Task: estimate the r2SCAN+rVV10 result for InHgBa3 (No. 26).
Answer: mean atomic volume 41.9 Å³/atom

Task: estimate the DFT (r2SCAN) result for NaSbSe2 (No. 166).
Answer: mean atomic volume 25.8 Å³/atom

Q: What does DFT (r2SCAN) give for CZTS (No. 121)?
A: The mean atomic volume is 19.8 Å³/atom.
As measured, Cu2ZnSnS4 (I-4) has a volume of 20.02 Å³/atom (293 K, diffraction).

Q: What does r2SCAN+rVV10 give for ordered LaSe1.75S0.25 (No. 1)?
A: The mean atomic volume is 25.6 Å³/atom.

Q: What does vdW-DF3-opt2 give for Sn2Sc2Sr2O (No. 139)?
A: The mean atomic volume is 24.7 Å³/atom.

Q: What does r2SCAN+U give for perovskite holmium chromite?
A: The mean atomic volume is 10.8 Å³/atom.

Task: estimate the r2SCAN+U+rVV10 result for NbMnCl6 (No. 163).
Answer: mean atomic volume 25.2 Å³/atom

Task: estimate the DFT (r2SCAN) result for phenacite-type germanium nitride.
Answer: mean atomic volume 12.3 Å³/atom

Task: estimate the r2SCANh result for LaPdO3 (Pnma).
Answer: mean atomic volume 12.9 Å³/atom
In the lab, LaPdO3 (Pnma) shows a volume of 12.86 Å³/atom (diffraction).

Q: What does r2SCAN+rVV10 give for Cr3In2O8 (No. 12)?
A: The mean atomic volume is 11.0 Å³/atom.

Task: estimate the HSE06+D3 result for SnCs2Se3 (No. 12).
Answer: mean atomic volume 37.9 Å³/atom
Measurements on it find a volume of 41.20 Å³/atom (diffraction).

Task: estimate the DFT (r2SCAN) result for Ta3ErC4 (No. 65).
Answer: mean atomic volume 11.9 Å³/atom

Task: estimate the DFT (r2SCAN) result for Mg3Sn2O7 (Cmc21).
Answer: mean atomic volume 11.0 Å³/atom

Task: estimate the rev-vdW-DF2 result for InSbS3 (No. 36).
Answer: mean atomic volume 23.9 Å³/atom

Task: estimate the r2SCAN+rVV10 result for Bi3Gd (No. 194).
Answer: mean atomic volume 29.8 Å³/atom

Q: What does DFT (r2SCAN) give for Nd2Pd21As6 (Fm-3m)?
A: The mean atomic volume is 16.6 Å³/atom.

Q: What does r2SCAN+rVV10 give for NiTa2O6 (P42/mnm)?
A: The mean atomic volume is 11.2 Å³/atom.
In experiments on NiTa2O6 (P42/mnm), the volume is 11.33 Å³/atom (diffraction).

Task: estimate the DFT (r2SCAN) result for Pt2LuGe (No. 63).
Answer: mean atomic volume 17.4 Å³/atom

Q: What does DFT (r2SCAN) give for Al3PdEr2 (No. 194)?
A: The mean atomic volume is 19.0 Å³/atom.

Task: estimate the hybrid DFT (HSE06) result for Sn2ZnCdCu4S8 (No. 5).
Answer: mean atomic volume 20.8 Å³/atom

Q: What does DFT (PBEsol) give for spinel zinc gallate?
A: The mean atomic volume is 10.4 Å³/atom.

Task: estimate the DFT (r2SCAN) result for Nb3Zr (No. 71).
Answer: mean atomic volume 19.1 Å³/atom

Q: What does DFT (r2SCAN) give for Cu2ZnGeS4 (Pc)?
A: The mean atomic volume is 18.6 Å³/atom.

Task: estimate the DFT (r2SCAN) result for Al5Sc3O12 (No. 230).
Answer: mean atomic volume 9.9 Å³/atom